formula & space group & case & functional & remark & calculated direct gap E_g,dir [eV] & experiment \\
\hline
GaInTe2 & - & atomically thin sheet & DFT-PBE & - & 1.329 & - \\
BrPZn2 & R3m & in the unit cell of Zn2AsBr & HSEsol & - & 0.750 & - \\
In7Te10 & R32 & - & HSE06@PBE & - & 1.674 & - \\
InNbO4 (indium niobate) & P2/c & strained +5.4% in shear between [001] and [010] & HSE06@PBE & - & 5.151 & - \\
AlInO3 & P63/mmc & - & DFT-PBE & - & 2.677 & - \\
AgAuBr5Li3 & Imm2 & - & DFT-HSE06 & - & 2.875 & - \\
Rb3CuO2 & R-3c & +1.5% shear strain between [0001] and [11-20] & DFT-PBE & - & 1.460 & - \\
PbS2Zn & R3m & - & HSE06@PBE & - & 2.335 & - \\
GaInO3 & R32 & - & HSE06@PBE & - & 3.348 & GaInO3 (β-Ga2O3 type, C2/m): band gap = 3.3 eV (approximate) \\
2H delafossite copper gallium oxide & - & under biaxial strain of -0.8% in the (0001) plane & HSE06+D3(BJ) & - & 3.570 & unstrained CuGaO2 (Pna21): band gap = 1.47 eV (powder, diffuse reflectance absorption edge) \\
AlGaO6Sc2 & R3 & - & DFT-PBEsol & - & 4.491 & - \\
GeSi2 & P3m1 & - & DFT-r2SCAN & - & 1.539 & - \\
BaAg2SnS4 & I222 & +6.75% shear strain between [100] and [010] & DFT-HSE06 & - & 1.669 & - \\
H2Mg2O3 & - & atomically thin sheet, biaxial strain ε_∥ = +1.5% & DFT-PBE & - & 2.751 & - \\
MgS3Ti & Cm & - & DFT-HSE06 & - & 0.822 & - \\
zinc-blende boron phosphide & F-43m & - & HSE06@PBE & - & 4.324 & BP (F-43m): smallest direct gap = 4.25 eV (film, photo- and electroreflectance) \\
GeO6Si2 & C222 & - & HSE06+D3(BJ) & - & 6.234 & - \\
geikielite (MgTiO3) & R-3 & - & PBE0 & - & 5.979 & band gap = 3.7 eV (298 K) \\
cubic strontium hafnate & Pm-3m & - & GW (G0W0 from PBE) & - & 5.768 & SrHfO3 (Pnma): band gap = 6.1 eV (film, spectroscopic ellipsometry) \\
AlN8ScY6 & C2/m & - & DFT (LDA) & doubtful: the gap is so narrow that the bands may be crossed or inverted & 0.402 & - \\
HfSe8Zr3 & P-43m & - & DFT-PBEsol & - & 0.427 & - \\
CaCd2P2 & P-3m1 & - & GW (G0W0 from PBE) & - & 1.436 & band gap = 1.58 eV (powder, photoluminescence) \\
Ag7CuO4 & R-3m & - & DFT-r2SCAN & - & 0.258 & - \\
PbTiO3 (PTO) & Amm2 & - & DFT-PBE & - & 2.612 & - \\